Simulation summary

Task: estimate the DFT-LDA result for 2H-WSe2 in P63/mmc.
Answer: volume 19.5 Å³/atom
As measured, WSe2 (P63/mmc) has a volume of 20.26 Å³/atom (diffraction).

Task: estimate the GGA-PBE result for rhombohedral ordered Cs<sub>0.5</sub>Rb<sub>0.5</sub>H in R-3m.
Answer: shear modulus (Hill average) 7.55 GPa, Young's modulus (Hill average) 18.18 GPa, elastic constant C11 19.61 GPa, elastic constant C12 5.10 GPa and elastic constant C13 5.72 GPa

Task: estimate the DFT-LDA result for tetragonal InLiO in P4/mmm (-0.75% isotropic strain within the (001) plane).
Answer: volume 12.4 Å³/atom

Task: estimate the RPBE result for cubic Ba<sub>2</sub>CaOsO<sub>6</sub> in Fm-3m (at 3 GPa).
Answer: magnetic moment 0.19 μB/atom

Q: What does GGA-PBE give for orthorhombic RuOS in Pmn2<sub>1</sub>?
A: The volume is 12.4 Å³/atom.

Q: What does HSE give for orthorhombic Pb<sub>3</sub>SnTi<sub>2</sub>O<sub>9</sub> in Cmm2?
A: The computed band gap is 3.42 eV.

Q: What does GGA-PBEsol give for Heusler MnPd2Ge in Fm-3m?
A: The density of states within about 0.2 eV of the Fermi level is 0.492 states/eV per atom, the mean Fermi velocity is 5.666 10⁵ m/s, the spin polarisation near the Fermi level is -11.03 % and the largest spin moment on one atom is 3.764 μB.

Task: estimate the GGA-PBEsol result for rhombohedral ordered Na<sub>0.5</sub>Li<sub>0.5</sub>NbO<sub>3</sub> in R3 (+2.4% isotropic strain within the (0001) plane).
Answer: strain normal to the (0001) plane -1.264 %